| Compound | Space group | System | Functional | Remark | Result | measured |
|---|---|---|---|---|---|---|
| Hf2V2Si3Ge | Pm | +0.8% equibiaxial strain in (001) | r²SCAN | - | lattice constant a 5.085 Å; b lattice parameter 3.666 Å; unit cell dimension c 7.062 Å; ρ 8.247 g cm⁻³; mean distance to the closest neighbouring atom 2.507 Å; shortest V–neighbor distance in the first coordination shell 2.509 Å | - |
| FeNiBi2 | Cmmm | -2.4% uniaxial strain along [100] | PBEsol | - | lattice constant a 5.264 Å; b lattice parameter 9.886 Å; unit cell dimension c 8.957 Å; ρ 11.38 g cm⁻³; mean distance to the closest neighbouring atom 2.661 Å; shortest Ni–neighbor distance in the first coordination shell 2.632 Å | - |
| Sr2HfNbO6 | P4/mmm | - | PBE | - | lattice constant a 5.800 Å; unit cell dimension c 4.099 Å; ρ 6.534 g cm⁻³; mean distance to the closest neighbouring atom 2.209 Å; shortest Sr–neighbor distance in the first coordination shell 2.899 Å; longest Sr–neighbour distance in the first coordination sphere 2.900 Å | - |
| MgZn4S5 | R3m | +3% biaxial strain in the (0001) plane | PBEsol | - | lattice constant a 3.938 Å; unit cell dimension c 46.15 Å; ρ 3.586 g cm⁻³; mean distance to the closest neighbouring atom 2.344 Å; shortest S–neighbor distance in the first coordination shell 2.328 Å; longest S–neighbour distance in the first coordination sphere 2.455 Å | - |
| LiZr4N4Cl4 | R-3m | -1.5% biaxial strain in the (0001) plane | PBE+D3(BJ) | - | lattice constant a 3.583 Å; unit cell dimension c 56.73 Å; ρ 4.500 g cm⁻³; mean distance to the closest neighbouring atom 2.289 Å; shortest Zr–neighbor distance in the first coordination shell 2.084 Å; longest Zr–neighbour distance in the first coordination sphere 2.257 Å | - |
| molybdenum trioxide | Cmcm | - | rev-vdW-DF2 | - | lattice constant a 3.768 Å; unit cell dimension c 3.748 Å; ρ 4.697 g cm⁻³; mean distance to the closest neighbouring atom 1.802 Å; smallest separation between any molybdenum atom and another atom 1.679 Å | MoO3 (orthorhombic, Pnma): density 4.692 g/cm³ |
| platinum monogermanide | F-43m | pressure: 4 GPa | PBEsol | - | lattice constant a 5.493 Å; ρ 10.73 g cm⁻³; mean distance to the closest neighbouring atom 2.379 Å; average distance from the Pt site to its 4 nearest neighbors 2.379 Å | - |
| BaPbSn2O6 | Amm2 | -3% biaxial strain in the (100) plane | r²SCAN | - | lattice constant a 8.390 Å; b lattice parameter 5.639 Å; unit cell dimension c 5.669 Å; ρ 8.395 g cm⁻³; mean distance to the closest neighbouring atom 2.142 Å; shortest Pb–neighbor distance in the first coordination shell 2.465 Å | - |
| vanadium aluminum carbide MAX phase | P63/mmc | - | r²SCAN | - | lattice constant a 2.886 Å; unit cell dimension c 13.12 Å; ρ 4.945 g cm⁻³; mean distance to the closest neighbouring atom 2.190 Å; shortest Al–neighbor distance in the first coordination shell 2.720 Å; longest Al–neighbour distance in the first coordination sphere 2.886 Å | a = 2.91, c = 13.19 Å (MAX phase), density 4.81 g/cm³ (polycrystal) |
| magnesium silicon nitride | P3m1 | - | PBE | - | lattice constant a 3.108 Å; unit cell dimension c 5.310 Å; ρ 3.005 g cm⁻³; mean distance to the closest neighbouring atom 1.794 Å | MgSiN2 (Pna21): density 3140 kg/m³ (ceramic, 300 K) |
| TaTiCo6Al4 | Pmm2 | -0.5% equibiaxial strain in (001) | PBE | - | lattice constant a 2.933 Å; b lattice parameter 5.791 Å; unit cell dimension c 8.780 Å; ρ 7.685 g cm⁻³; mean distance to the closest neighbouring atom 2.517 Å; shortest Ta–neighbor distance in the first coordination shell 2.532 Å | - |
| zinc telluride | - | - | PBEsol | - | lattice constant a 6.069 Å; ρ 5.735 g cm⁻³; mean distance to the closest neighbouring atom 2.628 Å; shortest Te–neighbor distance in the first coordination shell 2.628 Å; longest Te–neighbour distance in the first coordination sphere 2.628 Å | a = 6.09 Å (zincblende, 300 K), density 5.51 g/cm³ (cubic, 298 K) |
| NaCl-type magnesium selenide | - | - | r²SCAN | - | lattice constant a 5.464 Å; ρ 4.205 g cm⁻³; mean distance to the closest neighbouring atom 2.732 Å; smallest separation between any magnesium atom and another atom 2.732 Å | a = 5.45 Å (rock-salt, 298 K), density 4.2 g/cm³ (rock salt) |
| La2PbTiO6 | R-3 | - | PBE | - | lattice constant a 6.129 Å; unit cell dimension c 14.19 Å; ρ 6.786 g cm⁻³; mean distance to the closest neighbouring atom 2.125 Å; shortest Pb–neighbor distance in the first coordination shell 2.533 Å; longest Pb–neighbour distance in the first coordination sphere 2.533 Å | - |
| MgMnCo2Ag2 | P21/m | -1.5% [001] uniaxial strain | PBEsol | - | lattice constant a 5.290 Å; b lattice parameter 4.012 Å; unit cell dimension c 7.929 Å; ρ 8.253 g cm⁻³; mean distance to the closest neighbouring atom 2.467 Å; shortest Mg–neighbor distance in the first coordination shell 2.550 Å | - |
| CoPd3GeSi3 | Pm | +1% biaxial strain in the (001) plane | PBEsol | - | lattice constant a 5.554 Å; b lattice parameter 3.398 Å; unit cell dimension c 6.013 Å; ρ 7.830 g cm⁻³; mean distance to the closest neighbouring atom 2.372 Å; shortest Ge–neighbor distance in the first coordination shell 2.388 Å | - |
| NbBi2O6 | Pbca | - | PBEsol | - | lattice constant a 5.385 Å; b lattice parameter 5.415 Å; unit cell dimension c 16.63 Å; ρ 8.313 g cm⁻³; mean distance to the closest neighbouring atom 2.088 Å | a = 5.426, b = 16.656, c = 5.428 Å (295 K, diffraction, on the paper's own axes) |
| MgFe6Ge6 | P6/mmm | - | PBE | - | lattice constant a 5.037 Å; unit cell dimension c 8.055 Å | a = 5.067, c = 8.045 Å (single crystal, X-ray diffraction) |
| Cu3S2Se | P-6m2 | -2.4% [0001] uniaxial strain | PBEsol | - | lattice constant a 3.810 Å; unit cell dimension c 16.16 Å; ρ 5.457 g cm⁻³; mean distance to the closest neighbouring atom 2.230 Å; shortest S–neighbor distance in the first coordination shell 2.200 Å; longest S–neighbour distance in the first coordination sphere 2.278 Å | - |
| NdFe2BAs | Cmcm | - | PBE | - | lattice constant a 3.988 Å; b lattice parameter 10.69 Å; unit cell dimension c 6.930 Å | - |
| Li6CoMnN4 | I222 | -0.75% equibiaxial strain in (001) | PBEsol | doubtful | lattice constant a 4.596 Å; b lattice parameter 4.716 Å; unit cell dimension c 9.399 Å; ρ 3.449 g cm⁻³; mean distance to the closest neighbouring atom 1.953 Å; shortest Li–neighbor distance in the first coordination shell 2.002 Å | - |
| Fe5ZnO8 | F-43m | -0.5% [111] uniaxial strain | PBEsol | not the ground state | lattice constant a 8.070 Å; ρ 5.974 g cm⁻³; mean distance to the closest neighbouring atom 1.913 Å; shortest O–neighbor distance in the first coordination shell 1.900 Å; longest O–neighbour distance in the first coordination sphere 1.938 Å; average lateral strain 0.206 % | - |
| MgCdGe2O6 | R3 | pressure: 6 GPa | PBEsol | - | lattice constant a 5.019 Å; unit cell dimension c 14.03 Å; ρ 6.151 g cm⁻³; mean distance to the closest neighbouring atom 1.915 Å; average distance from the Cd site to its 3 nearest neighbors 2.142 Å | - |
| Al2B4N5P | Cm | -0.8% equibiaxial strain in (001) | rev-vdW-DF2 | - | lattice constant a 14.08 Å; b lattice parameter 2.797 Å; unit cell dimension c 9.410 Å; ρ 2.330 g cm⁻³; mean distance to the closest neighbouring atom 1.567 Å; shortest P–neighbor distance in the first coordination shell 1.831 Å | - |
| SnSiO4 | P21/c | +2.4% biaxial strain in the (001) plane | r²SCAN | - | lattice constant a 5.395 Å; b lattice parameter 4.646 Å; unit cell dimension c 5.252 Å; ρ 5.765 g cm⁻³; mean distance to the closest neighbouring atom 1.820 Å; shortest O–neighbor distance in the first coordination shell 1.757 Å | - |
| LiAg3O2 | Ibam | -1% equibiaxial strain in (001) | PBE | - | lattice constant a 6.004 Å; b lattice parameter 9.905 Å; unit cell dimension c 5.774 Å; ρ 7.013 g cm⁻³; mean distance to the closest neighbouring atom 2.091 Å; shortest O–neighbor distance in the first coordination shell 2.041 Å | LiAg3O2 (Ibam): a = 5.974, b = 9.945, c = 5.694 Å (diffraction, on the paper's own axes); unstrained LiAg3O2 (Ibam): density 7.04 g/cm³ |
| AuSn4 | Ccce | +2.4% uniaxial strain along [001] | LDA | - | lattice constant a 6.450 Å; b lattice parameter 11.58 Å; unit cell dimension c 6.548 Å; ρ 9.125 g cm⁻³; mean distance to the closest neighbouring atom 2.851 Å; shortest Au–neighbor distance in the first coordination shell 2.851 Å | AuSn4 (Ccce): a = 6.547, b = 11.757, c = 6.496 Å (X-ray diffraction, on the paper's own axes); unstrained AuSn4 (η, PtSn4 type, Aea2): density 9.2 g/cm³ |
| B-phase vanadium dioxide | - | -1% [100] uniaxial strain | PBEsol | - | lattice constant a 11.76 Å; b lattice parameter 3.716 Å; unit cell dimension c 6.329 Å; ρ 4.161 g cm⁻³; mean distance to the closest neighbouring atom 1.804 Å; shortest O–neighbor distance in the first coordination shell 1.700 Å | VO2 (C2/m): a = 12.093, b = 3.702, c = 6.433 Å (on the paper's own axes); unstrained VO2 (VO2(B), C2/m): density 4.05 g/cm³ |
| α-germanium telluride | R3m | - | PBEsol | - | lattice constant a 4.163 Å; unit cell dimension c 10.48 Å; ρ 6.339 g cm⁻³; mean distance to the closest neighbouring atom 2.829 Å; shortest Te–neighbor distance in the first coordination shell 2.829 Å; longest Te–neighbour distance in the first coordination sphere 3.128 Å | a = 4.16, c = 10.677 Å (powder XRD), density 6.19 g/cm³ (298 K) |
| Hf3ZrSe5Te3 | Pm | -3% equibiaxial strain in (001) | PBE+D3(BJ) | - | lattice constant a 6.330 Å; b lattice parameter 3.676 Å; unit cell dimension c 12.82 Å; ρ 7.819 g cm⁻³; mean distance to the closest neighbouring atom 2.696 Å; shortest Hf–neighbor distance in the first coordination shell 2.630 Å | - |
| In6GaAlN8 | Pm | - | PBE | - | lattice constant a 6.025 Å; b lattice parameter 3.477 Å; unit cell dimension c 11.34 Å; ρ 6.275 g cm⁻³; mean distance to the closest neighbouring atom 2.078 Å; angle β between the conventional lattice vectors a and c 90.01 ° | - |
| γ-TaNO | - | +3% equibiaxial strain in (001) | PBEsol | - | lattice constant a 13.42 Å; b lattice parameter 3.966 Å; unit cell dimension c 6.612 Å; ρ 8.396 g cm⁻³; mean distance to the closest neighbouring atom 1.962 Å; shortest Ta–neighbor distance in the first coordination shell 1.908 Å | TaNO (C2/m): a = 12.931, b = 3.874, c = 6.698 Å (powder X-ray diffraction, on the paper's own axes) |